Computed values

CePt2In6Pb (I4/mmm)
functional: r2SCAN+rVV10
cell volume per atom: 23.5 Å³/atom

SrCaGe (P4/nmm)
functional: r2SCAN
cell volume per atom: 33.8 Å³/atom
experiment: SrCaGe (Pnma): volume = 30.77 Å³/atom (diffraction)

hexagonal close-packed Ti, (11-20) slab
functional: r2SCAN+rVV10
surface formation energy: 2.23 J/m2
experiment: Ti (P63/mmc): mean surface energy = 1.7 J/m²

alpha-HgS, Si_S
functional: the study of a defect (r2SCAN+rVV10, against HSE06's band edges)
formation energy of the defect with the Fermi level at mid-gap, under growth conditions that favour it: 3.02 eV

MgCdS2 (P-4m2), Ag_Cd
functional: the study of a defect in HSE06 (with r2SCAN's lattice and size correction)
acceptor transition level of the defect above the valence band maximum (HSE06): 0.90 eV
HSE06 energy separation between the deepest defect level and the nearest band edge: 0.90 eV

Na2TaNiSe4 (C2/c), (001) slab
functional: r2SCAN+rVV10
valence band maximum below the vacuum level: 4.21 eV

HfFe31Pd32 (I4/mmm)
functional: r2SCAN
K0: 177 GPa

LiVN2 (Pna21)
functional: r2SCAN
lowest energy change on exchanging the positions of two dissimilar atoms: 2.29 eV

Sn2SbTe4 (C2/m)
functional: r2SCAN+rVV10
cell volume per atom: 33.3 Å³/atom

N-phase NaNbO3
functional: HSE06
calculated minimum direct energy gap: 4.36 eV
calculated band gap in the presence of spin-orbit coupling: 4.33 eV
mass density: 4.56 g/cm3
energy above the lowest-energy combination of other phases: 12 meV per atom
experiment: NaNbO3 (Pbcm): smallest direct gap = 4.45 eV (295 K, spectroscopic ellipsometry), band gap = 3.26 eV; NaNbO3 (orthorhombic, Pbcm): density = 4.55 g/cm³

TiGaGe (Cmcm)
functional: r2SCAN
r2SCAN adsorption energy of H relative to that of N: 0.537 eV

HfNI (R-3m)
functional: optB86b-vdW
mass density: 8.58 g/cm3
energy above the lowest-energy combination of other phases: 22 meV per atom

Ba2CuSi (Amm2)
functional: r2SCAN
shear modulus μ: 14 GPa
Young's modulus (Y): 37 GPa

SrCaTi2O6 (Amm2)
functional: HSE06
cell volume per atom: 11.8 Å³/atom

V3Ga2C (P4132), Si_i
functional: r2SCAN
remark: with one C atom pushed out of its site
Si binding energy (one added atom): -4.83 eV
excess volume of the cell with one added Si atom over the pristine cell: 22.4 Å^3

Nb2Pd3Se8 (Pbam)
functional: r2SCAN
cell volume per atom: 23.4 Å³/atom